Calculations on a neutral vacant chlorine site in beta-MgCl2 in #164 (72-atom supercell at +1% equibiaxial strain parallel to (0001), Mg-rich growth conditions) with SevenNet-0+D3(BJ) (machine-learned potential) yield a ΔE_f of -0.2 eV.
Calculations on the gallium aluminum phosphide GaAl4P5 in #119 with DFT (PBE) yield a theoretical lowest direct band-gap energy E_dir of 1.699 eV.
Calculations on WSiC2 in #31 with DFT (PBEsol) yield a ΔH_f of 0.3 eV atom⁻¹.
With BLYP, we obtain for hexagonal ZnTe in #186 (remark: doubtful: it includes the strain energy of another functional's geometry) a ΔH_f of -0.4 eV atom⁻¹. In experiments on ZnTe (F-43m), the formation enthalpy is -119.2 kJ/mol (experimental value from handbooks).
Calculations on a substitutional barium impurity at the strontium site in intermetallic SrGa2 in #191 (on 1 of 8 sublattice sites) with DFT (PBE) yield a substitutional energy of 0.1 eV.
Calculations on intermetallic Au3In in #59 with DFT (PBE) yield a volume of 19 Å³ per atom. As measured, it has a volume of 17.98 Å³/atom (diffraction).
With DFT-LDA, we obtain for the (11-20) facet of scandium gallium nitride ScGaN2 in #156 (5.1-Å-thick slab) a theoretical VBM–CBM gap of 1.4 eV.
With DFT (PBEsol), we obtain for a neutral vacant lithium site (10-fold site) in lithium cadmium tin germanide Li2CdSnGe2 in #160 (supercell of 24 atoms) an average outward breathing displacement of the defect's nearest neighbours of -0.025 angstrom and a maximum displacement of a host atom from its unrelaxed position of 0.082 angstrom.
With PBE+D3(BJ), we obtain for a nanosheet of Ga3SeS2 in #12 (2-layer-thick film) a conduction band minimum below the vacuum level of 4.0 eV.
Calculations on the molybdenum rhenium sulfide MoReS4 in #12 with PBE+D3(BJ) yield a ΔH_f of -0.7 eV atom⁻¹.
With DFT (PBEsol), we obtain for the strontium zirconium oxide SrZrO2 in #160 a volume of 19 Å³ per atom.
Calculations on C substituting for B in Ru7B3 in P63mc (8.33% C) with r2SCAN meta-GGA yield a DOS near E_F (about ±0.4 eV) of 0.816 states/eV per atom.
Calculations on CsBC7 in #38 with HSE06@PBE yield a theoretical largest energy gap near the Fermi level of 0.649 eV and a theoretical gap between the highest occupied and lowest unoccupied levels of 0.649 eV.
With rVV10, we obtain for the tungsten chromium molybdenum oxide W2CrMoO12 in #8 a mean Mo–neighbor distance (5 nearest neighbors) of 1.944 angstrom and a mean Cr–neighbor distance (5 nearest neighbors) of 1.823 angstrom.
With DFT (PBE), we obtain for the (11-20) surface of BeZnO2 in P3m1 (8.9 Å film) a conduction band minimum below the vacuum level of 3.5 eV.
Calculations on a neutral Ga vacancy (site 1 of 3) in Ga3AlO6 in Cm (30-atom cell) with DFT (PBE) yield an average outward breathing displacement of the defect's nearest neighbours of 0.175 angstrom and a maximum displacement of a host atom from its unrelaxed position of 0.342 angstrom.
With DFT (PBE), we obtain for the (11-20) facet of indium gallium aluminum antimonide InGa2Al2Sb5 in #160 (6.7-Å-thick slab) a γ_surf of 0.5 J/m².
With MACE-MPA-0 (machine-learned potential), we obtain for intermetallic MgAu2Al in #194 a volume of 18 Å³ per atom.
Calculations on HfSTe in P3m1 with DFT-LDA yield a DOS near E_F (about ±0.2 eV) of 0.240 states/eV per atom and a mean Fermi velocity ⟨v_F⟩ of 4.008 10⁵ m/s.
Calculations on a neutral Se vacancy in a sheet of WSe2 (36-atom cell) with DFT (PBEsol) yield a distance between the outermost atomic planes of 3.527 angstrom, an average outward breathing displacement of the defect's nearest neighbours of -0.050 angstrom and a maximum displacement of a host atom from its unrelaxed position of 0.150 angstrom.
Calculations on Heusler TiCo2Sn in Fm-3m with WC yield a magnetic moment of 0.5 μB per atom. In the lab, TiCo2Sn (Fm-3m) shows a saturation moment per atom of 0.49 μB (full Heusler).
With r²SCAN+SOC, we obtain for the (0 0 1) facet of orthorhombic ZnSb in #61 (12.1-Å-thick slab) (remark: doubtful: it includes the strain energy of another functional's geometry) a γ_surf of 0.4 J/m².
Calculations on Cs3SnPb2Br9 in P-3m1 with r2SCAN meta-GGA yield a volume of 41 Å³ per atom.
Calculations on a neutral Cu interstitial in LaYTa2O8 in C2 (24-atom cell, from the pure elements) with PET-OMat-S (machine-learned potential) yield a ΔE_f of 3.6 eV.
Calculations on a nanosheet of Mg2BrCl3 in #12 (2-layer-thick film) with SevenNet-l3i5+D3(BJ) (machine-learned potential) yield a cleavage energy of 0.2 J/m².
Calculations on a neutral single vacancy (site 2 of 2) in 4H-Ag in #194 (36-atom supercell, elemental reference states) with DFT (PBEsol) (remark: doubtful) yield a ΔE_f of 1.0 eV.
Calculations on the (1 1 0) facet of halite (NaCl) (11.9-Å-thick slab) with DFT (PBEsol) yield a conduction band minimum below the vacuum level of 1.9 eV. As measured, NaCl (Fm-3m) has an electron affinity of 0.5 eV.
With DFT (PBE), we obtain for the cesium magnesium titanium bromide Cs2MgTiBr6 in #164 (remark: doubtful: the cell and its end members may not have kept one structure) an enthalpy of mixing ΔH_mix from the P63/mmc end members CsTiBr3 and CsMgBr3 of 19.15 meV/atom.
With DFT (PBEsol), we obtain for the (0 1 0) facet of hafnium zirconium nitride Hf2Zr3N5 in #71 (9.1-Å-thick slab) a DOS near E_F (about ±0.2 eV) of 0.399 states/eV per atom.
With r2SCAN meta-GGA, we obtain for the (10-10) surface of wurtzite AlP in P63mc (13.4 Å film) a conduction band minimum below the vacuum level of 3.9 eV.
Calculations on the magnesium zinc cadmium chloride Mg2ZnCdCl8 in #2 with PBE+D3(BJ) yield a m_e* of 0.45 mₑ.
With r2SCAN meta-GGA, we obtain for NbWSi4 in Cmmm a volume of 14 Å³ per atom.